DFT results

α-CsCl (Pm-3m) by B3LYP -> elastic tensor component C33 31.6 GPa, elastic tensor component C44 3.9 GPa, elastic tensor component C66 3.9 GPa; vs observed: C44 8 GPa (CsCl structure, single crystal, 298 K, adiabatic, ultrasonic)
rhombohedral Be₂SiO₄ (beryllium silicate) (No. 148) by PBE -> elastic tensor component C33 369 GPa, elastic tensor component C44 85.0 GPa, elastic tensor component C66 89.6 GPa; vs observed: C33 391 GPa, C44 91.4 GPa (phenacite, single crystal, 298 K)
EuTiO3 (Pm-3m) by rev-vdW-DF2 -> elastic tensor component C33 351 GPa, elastic tensor component C44 95.6 GPa, elastic tensor component C66 95.6 GPa; vs observed: C44 116.3 GPa (cubic perovskite, single crystal, 288 K, resonant ultrasound spectroscopy)
spinel cadmium chromium selenide (No. 227) by HSE06 -> elastic tensor component C33 98.8 GPa, elastic tensor component C44 38.7 GPa, elastic tensor component C66 38.7 GPa